{"compound": "palladium indium fluoride (Pd2InF8)", "space_group": "C2/m, #12", "method": "rVV10", "atomic volume [A^3/atom]": 14.0}
{"compound": "Sr-Y-Pt-Zn compound SrYPt2Zn2", "space_group": "P-3m1, #164", "method": "r2SCAN", "atomic volume [A^3/atom]": 21.8}
{"compound": "SeAs2O6F2", "space_group": "P-3, #147", "method": "BEEF-vdW", "atomic volume [A^3/atom]": 15.2}
{"compound": "HgZn4Se4Te", "space_group": "Imm2, #44", "method": "Stillinger-Weber (force field)", "atomic volume [A^3/atom]": 25.0}
{"compound": "ScIr2In", "space_group": "Fm-3m", "method": "SevenNet-0 (machine-learned potential)", "atomic volume [A^3/atom]": 16.9}
{"compound": "MnSiAl", "space_group": "P42/mmc, #131", "method": "HSE06", "remark": "doubtful", "atomic volume [A^3/atom]": 16.0}
{"compound": "3R-MoSe2", "system": "+1% uniaxial strain along [1-100]", "method": "r2SCAN+D3(BJ)", "atomic volume [A^3/atom]": 20.6}
{"compound": "La-Cu-In compound La4CuIn3", "space_group": "Pmm2, #25", "method": "MACE-MPA-0 (machine-learned potential)", "atomic volume [A^3/atom]": 31.2}
{"compound": "hafnium molybdenum nitride (HfMoN2)", "space_group": "P-6m2, #187", "method": "r2SCAN", "atomic volume [A^3/atom]": 12.6}
{"compound": "Sc2SiO5", "space_group": "Cmc21", "method": "r2SCAN", "atomic volume [A^3/atom]": 11.5}
{"compound": "Ta-Nb-Mo compound TaNb3Mo4", "space_group": "Pmmm, #47", "system": "+1.6% uniaxial strain along [010]", "method": "r2SCAN+SOC", "atomic volume [A^3/atom]": 16.7}
{"compound": "Ti-Ga compound Ti3Ga", "space_group": "Pm-3n, #223", "method": "mBEEF", "atomic volume [A^3/atom]": 16.2, "experiment": "Ti3Ga (P63/mmc): volume 16.54 Å³/atom (diffraction)"}
{"compound": "cadmium scandium oxide (CdSc3O)", "space_group": "Pm-3m, #221", "method": "PBEsol", "atomic volume [A^3/atom]": 16.9}
{"compound": "Cu6SnTeSe4S4", "space_group": "Imm2", "method": "optB88-vdW", "atomic volume [A^3/atom]": 21.6}
{"compound": "Pb3CdS2Se2", "space_group": "R3m, #160", "system": "-4.5% uniaxial strain along [11-20]", "method": "PBEsol", "atomic volume [A^3/atom]": 25.0}
{"compound": "AgZnInTe3", "space_group": "P1", "method": "r2SCAN", "atomic volume [A^3/atom]": 32.2}
{"compound": "chromium ruthenium silicide (CrRu2Si)", "space_group": "R-3m, #166", "method": "r2SCAN", "atomic volume [A^3/atom]": 12.7}
{"compound": "V2Ni", "space_group": "Fmmm", "method": "optB86b-vdW", "atomic volume [A^3/atom]": 12.1}
{"compound": "Co-Pt compound CoPt3", "space_group": "I4/mmm, #139", "method": "EAM (force field)", "atomic volume [A^3/atom]": 13.9, "experiment": "CoPt3 (Pm-3m): volume 14.06 Å³/atom (diffraction)"}
{"compound": "Cu2GeS3", "space_group": "Imm2", "method": "PBEsol", "atomic volume [A^3/atom]": 18.0}
{"compound": "Ta-Nb-Cu-In compound TaNbCu3In3", "space_group": "P4mm, #99", "method": "HSE06", "atomic volume [A^3/atom]": 17.2}
{"compound": "Mg3BN3", "space_group": "P4/mmm, #123", "system": "+2.4% uniaxial strain along [110]", "method": "PET-OMat-S (machine-learned potential)", "atomic volume [A^3/atom]": 11.0, "experiment": "unstrained Mg3BN3 (P63/mmc): volume 12.46 Å³/atom (diffraction)"}
{"compound": "silver mercury gallium telluride (AgHg2GaTe4)", "space_group": "I-42m, #121", "system": "-1.2% biaxial strain in the (001) plane", "method": "r2SCAN+D3(BJ)-ATM+SOC", "atomic volume [A^3/atom]": 32.2}
{"compound": "potassium sodium indium bromide (KNaIn2Br4)", "space_group": "P2/m, #10", "method": "PBEsol", "atomic volume [A^3/atom]": 32.8}
{"compound": "α-cristobalite SiO2", "space_group": "P41212", "method": "LDA", "atomic volume [A^3/atom]": 13.9, "experiment": "volume 14.11 Å³/atom (10 K, diffraction)"}
{"compound": "CdZn3S3Te", "space_group": "P3m1, #156", "method": "PBEsol", "atomic volume [A^3/atom]": 22.7}
{"compound": "cesium tin telluride (CsSnTe3)", "space_group": "P-1, #2", "method": "LDA", "atomic volume [A^3/atom]": 38.5}
{"compound": "manganese iron copper nitride (MnFe2CuN)", "space_group": "P4/mmm, #123", "method": "PBEsol", "atomic volume [A^3/atom]": 10.1}
{"compound": "potassium sodium lithium selenide (KNaLi2Se2)", "space_group": "P4mm, #99", "method": "PBEsol", "atomic volume [A^3/atom]": 21.9}
{"compound": "SrCr2C2", "space_group": "I4/mmm", "method": "PET-OMat-S (machine-learned potential)", "atomic volume [A^3/atom]": 14.2}
{"compound": "spinel ZnGa2O4", "space_group": "Fd-3m", "system": "+3% uniaxial strain along [110]", "method": "SevenNet-0+D3(BJ) (machine-learned potential)", "atomic volume [A^3/atom]": 10.7}
{"compound": "Hf-Nb-Ag compound HfNbAg", "space_group": "P4/nmm, #129", "method": "HSE06", "atomic volume [A^3/atom]": 19.0}